First-principles data

Formula; Space group; System; measured; Theory; Average volume per atom [Å^3/atom]
CoP2; Pa-3; -; -; DFT (PBEsol); 12.9
MoNi5Al4; P4/mmm; +1.5% biaxial strain in the (001) plane; -; DFT (PBEsol); 12.0
NiCo3Pd3; I4mm; -; -; r2SCAN meta-GGA; 12.6
A15 PtMo3; Pm-3n; 20 GPa; PtMo3 (Pm-3n) at ambient pressure: volume 15.50 Å³/atom (diffraction); DFT (PBEsol); 14.3